Calculated properties

Task: estimate the DFT-HSE06 result for rhombohedral La₆WO₁₂ (space group #148).
Answer: cell length a 10.28 Å, length of lattice vector c 9.915 Å, volumetric mass density 6.639 g/cc and avg. NN distance r_NN 2.183 Å

Task: estimate the DFT-PBEsol result for monoclinic Sn₅GeSi₃C (space group #8) ((001) biaxial strain, ε_∥ = -4.5%, ε_⊥ = 0).
Answer: lowest zone-centre optic mode frequency (negative when imaginary) 35.53 cm^-1

Q: What does AM05 give for CsMgAgS2 (space group Cmme) (+1.5% biaxial strain in the (010) plane)?
A: The mean atomic volume is 28 Å^3/atom.

Task: estimate the DFT-PBEsol result for cubic Mn₃Pb (space group #225) (remark: not the ground state).
Answer: ΔH_f 0.6 eV/atom

Q: What does DFT-r2SCAN give for trigonal ordered GaP₀.₅As₀.₂₅Sb₀.₂₅ (space group #156) (under uniaxial strain of +1% in the [1-100] direction)?
A: The cell length a is 4.026 Å, the length of lattice vector c is 13.21 Å, the volumetric mass density is 4.845 g/cc, the avg. NN distance r_NN is 2.417 Å, the min. P–1NN distance is 2.359 Å and the maximum first-shell P–neighbour separation r_max is 2.438 Å.

Task: estimate the TPSSh result for K3YI6 (space group R-3).
Answer: calculated electronic band gap 4.4 eV

Task: estimate the PET-OMat-S (machine-learned potential) result for monoclinic ordered Ga₀.₇₅Al₀.₂₅P₀.₂₅Sb₀.₇₅ (space group #8) ((010)-plane biaxial strain: -1%).
Answer: lowest zone-centre optic mode frequency (negative when imaginary) 43.94 cm^-1

Q: What does DFT-PBEsol give for orthorhombic MgNi₅ (space group #65)?
A: The net spin moment is 0.3 μB per atom.

Task: estimate the DFT-PBEsol result for Sr4MgTe5 (space group R-3m) (on the lattice of Ca4MgTe5).
Answer: calculated minimum direct energy gap 1.980 eV

Q: What does DFT-PBEsol give for trigonal TiPt₂O₆ (space group #162) (same cell size and shape as HfPt₂O₆)?
A: The calculated electronic band gap is 0.8 eV.

Task: estimate the DFT-r2SCAN result for orthorhombic TiMo₂NbC₄ (space group #25).
Answer: mean atomic volume 10 Å^3/atom

Measurements on unstrained NaCuC2 (P4/mmm) find c = 4.96 Å (X-ray powder diffraction).
Task: estimate the DFT-r2SCAN result for tetragonal NaCuC₂ (space group #123) (under uniaxial strain of -1% in the [100] direction).
Answer: length of lattice vector c 4.913 Å, volumetric mass density 2.711 g/cc, avg. NN distance r_NN 1.755 Å, min. C–1NN distance 1.244 Å, maximum first-shell C–neighbour separation r_max 1.244 Å and mean lateral strain ε_lat 0.164 %

Task: estimate the N12 result for trigonal VMo₃N₄ (space group #164).
Answer: density of states within about 0.2 eV of the Fermi energy 0.426 states/eV per atom

Task: estimate the DFT-HSE06 result for Mg2ZnCdSn2O8 (space group Imm2).
Answer: lowest zone-centre optic mode frequency (negative when imaginary) 120.7 cm^-1

Task: estimate the DFT-PBEsol result for AuCu4In (space group F-43m) (remark: without LO-TO splitting).
Answer: highest phonon wavenumber at q = 0 (without LO–TO splitting) 322 cm^-1

Task: estimate the DFT-r2SCAN result for AuSn2 (space group R-3m).
Answer: lowest zone-centre optic mode frequency (negative when imaginary) 89.18 cm^-1

Q: What does BLYP give for tetragonal FeCoSn₄ (space group #97)?
A: The calculated electronic band gap is 0.0 eV.

Experimentally, Sr2SiO4 (phase not stated) has a formation enthalpy of -2304.5 kJ/mol (298 K).
Task: estimate the TM result for tetragonal Sr₂SiO₄ (space group #139).
Answer: ΔH_f -3.0 eV/atom

Task: estimate the PET-MAD-S 1.6 (machine-learned potential) result for tetragonal InGa₆P₇ (space group #119).
Answer: mean atomic volume 21 Å^3/atom

Task: estimate the DFT-r2SCAN result for Zr2VN3 (space group Amm2).
Answer: resistivity ρ at 300 K 88 μΩ-cm

Task: estimate the DFT-HSE06 result for trigonal CaBeAsH (space group #156) (same cell size and shape as SrBeAsH).
Answer: calculated electronic band gap 2.1 eV

Task: estimate the DFT-r2SCAN result for cubic Pb₆HfO₈ (space group #225).
Answer: calculated minimum direct energy gap 0.502 eV

Task: estimate the DFT-PBEsol result for trigonal CuAg (space group #164) (remark: doubtful).
Answer: mean magnitude of the group velocity on the Fermi surface 11.30 10⁵ m/s

Q: What does DFT-PBEsol give for Ta2MoCN2 (space group Ama2)?
A: The mean atomic volume is 11 Å^3/atom.